Computed values

Calculations on the wurtzite silicon carbide (101̄0) surface (10.7 Å film with H-terminated surfaces) with PBE+D4 yield an E_vac − E_CBM of 2.2 eV.
Calculations on Zn substituting for Ag (Zn_Ag) in delafossite silver indium oxide [#166] (1 of 7 replaced) with PET-MAD-S 1.6 (machine-learned potential) yield a substitutional energy of -0.7 eV.
With DFT (r2SCAN), we obtain for Cd2SnO4 [Pbam] a formation energy from the elements of -1.5 eV atom⁻¹.
With hybrid DFT (HSE06), we obtain for the Al₂ScLaO₆ (100) surface [#44] (10.6 Å thick) (remark: doubtful: the cells may differ in a second way, such as a distortion that only some of them made, so their differences needn't come from the stated change) a calculated VBM–CBM gap of 4.9 eV.
Experiment gives HgS (phase not stated) an ionisation energy of 5.9 eV (photoelectric threshold). With DFT-PBE, we obtain for the (101̄0) surface of HgS (mercuric sulfide) [#186] (11.0 Å thick) an IP of 5.5 eV.
Calculations on the Ta₂HfSi₆ (001) surface [#21] (6.6 Å thick) with WC yield a vacuum work function of 4.0 eV.
With DFT (LDA), we obtain for the Al₂PAs (112̄0) surface [#160] (9.9 Å thick) (remark: doubtful: it includes the strain energy of another functional's geometry) an E_surf of 1.0 J m-2.
Calculations on a (110) film of CoSi₂ (cobalt disilicide) (t ≈ 10 Å, outermost Co atoms replaced with Mo) with DFT-PBE yield a vacuum work function of 4.8 eV.
Calculations on the orthorhombic zinc silicon nitride (010) surface (9.5 Å thick) with RPBE yield an IP of 5.9 eV.
With DFT-PBEsol, we obtain for Li₂CS₃ [#15] a conduction-band effective mass of 0.85 m_0.
With HSE06@PBE, we obtain for the (001) surface of Na₃AsS₄ (sodium thioarsenate) [#114] (7.2 Å thick) a calculated min. direct gap of 3.335 eV.
With DFT-PBE, we obtain for the (010) surface of InSc2BN4 [Cm] (6.9 Å film) (remark: doubtful: the cells may differ in a second way, such as a distortion that only some of them made, so their differences needn't come from the stated change) an E_vac − E_CBM of 2.5 eV.
Calculations on a neutral Sn antisite on the Te site (Sn_Te) in Sn₂S₂SeTe [#156] (biaxially strained by -0.75% in the (0001) plane (ordered-cell indices), supercell of 24 atoms) with DFT (LDA) yield a D(E) averaged from about 0.4 eV below to about 0.4 eV above E_F of 0.338 states/eV per atom.
With DFT-PBEsol, we obtain for Ga₆In₆As₂PSb₉ [#1] a ΔE_mix vs. Cm In₂Ga₂AsSb₃ and Cm In₂Ga₂PSb₃ of 0.098 meV per atom.
With DFT-PBE, we obtain for the Bi₂GaIn (112̄0) surface [#156] (7.0 Å thick) an E_vac − E_CBM of 4.1 eV.
With AM05, we obtain for the (110) surface of WAs [I41md] (3.5 Å film) a vacuum work function of 4.3 eV.
With PET-MAD-S 1.6 (machine-learned potential), we obtain for InAgRb₂Br₆ [#225] a volume of 33 Å³ per atom.
With DFT-PBE, we obtain for Sc substituting for Y (Sc_Y) in NaYF₄ (sodium yttrium fluoride) [#166] (1 of 4 replaced) a substitutional energy of 0.9 eV.
With DFT (LDA), we obtain for Bi₂Sb₂S₃Te₂Se [#8] a formation energy from the elements of -0.2 eV atom⁻¹.
With PET-OMAD-S (machine-learned potential), we obtain for MoW₄N₅ [#38] an arithmetic mean of the Voigt and Reuss shear moduli of 116.5 GPa, a Hill-averaged Young's modulus of 315.0 GPa and a ν (Hill average) of 0.351.
With HSEsol, we obtain for a sheet of As₂Se₃ (arsenic selenide) [#14] (1-layer) an E_vac − E_CBM of 3.6 eV.
With r2SCAN+rVV10, we obtain for the Al₂NiRh (110) surface [#123] (8.3 Å thick) a D(E) averaged from about 0.2 eV below to about 0.2 eV above E_F of 0.436 states/eV per atom.
Calculations on the (100) surface of Fe2CoNi [Imm2] (3.7 Å film) with DFT (LDA) (remark: doubtful: it includes the strain energy of another functional's geometry) yield an E_surf of 3.2 J m-2.
With DFT-PBE, we obtain for the PdHfSi (010) surface [#62] (7.8 Å thick) an E_surf of 2.2 J m-2.
With DFT-PBE, we obtain for the GaRu₃ (0001) surface [#194] (4.4 Å thick) a D(E) averaged from about 0.2 eV below to about 0.2 eV above E_F of 1.236 states/eV per atom and a maximum spin magnetic moment on a single atom of 0.000 μ_B.
Calculations on a neutral Zn vacancy (V_Zn) in Sn₂ZnMgO₆ [#146] (cell size N_atoms = 40) with DFT-PBE yield a net spin magnetization integrated over the cell of 2 μ_B and a maximum spin magnetic moment on a single atom of 0.251 μ_B.
With DFT-PBEsol, we obtain for a neutral Cs interstitial (Csᵢ) in HgCs₂GeCl₆ [#38] (cell size N_atoms = 30) a D(E) averaged from about 0.4 eV below to about 0.4 eV above E_F of 0.054 states/eV per atom.
As measured, CuCdF4 (I4/mcm) has a volume of 12.21 Å³/atom (293 K, diffraction). Calculations on CuCdF₄ [#140] with DFT-PBE yield a volume of 13 Å³ per atom.
With DFT (LDA), we obtain for a sheet of monoclinic GeAs [C2/m] (2 layers) a conduction-band effective mass of 0.14 m_0.
Calculations on the (001) surface of BaS₂ (barium disulfide) [#63] (9.0 Å thick) with DFT-PBEsol yield an E_surf of 0.4 J m-2.
With r2SCAN+D4, we obtain for a sheet of In₄TeSeS₂ [#8] (1-layer) (remark: doubtful) an IP of 5.9 eV.
With PBE+D3(BJ), we obtain for Bi substituting for Se (site 3 of 5) in W4Se5Te3 [P3m1] (1 in 15) (remark: doubtful) a net spin magnetization integrated over the cell of 0.419 μ_B and a maximum spin magnetic moment on a single atom of 0.045 μ_B.